Task: estimate the DFT (PBE) result for Mn2BaAs2 [I4/mmm, tetragonal] (remark: not the ground state).
Answer: average volume per atom 20.6 Å³/atom

Task: estimate the PET-MAD-S 1.6 (machine-learned potential) result for Zn4SSe2Te [P3m1].
Answer: average volume per atom 23.4 Å³/atom

Task: estimate the DFT (PBEsol) result for pseudobrookite-type Ti2MgO5.
Answer: average volume per atom 11.3 Å³/atom
Experimentally, it has a volume of 11.37 Å³/atom (diffraction).

Q: What does DFT (PBEsol) give for GaAgO2 [I-42d, tetragonal]?
A: The average volume per atom is 13.4 Å³/atom.
In the lab, GaAgO2 (Pna21) shows a volume of 13.59 Å³/atom (293 K, diffraction).

Task: estimate the PET-OMat-S (machine-learned potential) result for FeNi [P-6m2, hexagonal].
Answer: average volume per atom 10.4 Å³/atom
When FeNi (P4/mmm) is measured, the volume is 11.49 Å³/atom (diffraction).

Task: estimate the DFT (PBE) result for Al3InGa2N6 [P1].
Answer: average volume per atom 11.8 Å³/atom

Q: What does DFT-LDA give for Pb2CdRh2Ge [Fmm2, orthorhombic]?
A: The average volume per atom is 19.1 Å³/atom.

Task: estimate the MACE-MPA-0 (machine-learned potential) result for CoFeB [Fmmm, orthorhombic].
Answer: average volume per atom 8.9 Å³/atom

Q: What does DFT (PBEsol) give for moganite (SiO2) [C2/c, monoclinic]?
A: The average volume per atom is 13.0 Å³/atom.
Measurements on it find a volume of 12.67 Å³/atom (298 K, diffraction).

Q: What does DFT (PBE) give for WC-type TaC?
A: The average volume per atom is 11.6 Å³/atom.
Experimentally, TaC (Fm-3m) has a volume of 11.04 Å³/atom (diffraction).

Task: estimate the MACE-MPA-0 (machine-learned potential) result for Sr2TiMnO6 [P4/mmm].
Answer: average volume per atom 11.9 Å³/atom

Task: estimate the DFT (PBEsol) result for In2SbP [P-4m2].
Answer: average volume per atom 29.6 Å³/atom

Task: estimate the DFT-LDA result for Zn4SnMgO6 [Cm, monoclinic].
Answer: average volume per atom 12.2 Å³/atom

Q: What does DFT (PBEsol) give for MgGePAs [R3m, rhombohedral]?
A: The average volume per atom is 23.7 Å³/atom.

Q: What does SevenNet-0 (machine-learned potential) give for LaPd2As2 [I4/mmm]?
A: The average volume per atom is 20.0 Å³/atom.

Q: What does DFT (PBEsol) give for Al6Pt2NiRu3 [Cmmm, orthorhombic]?
A: The average volume per atom is 13.3 Å³/atom.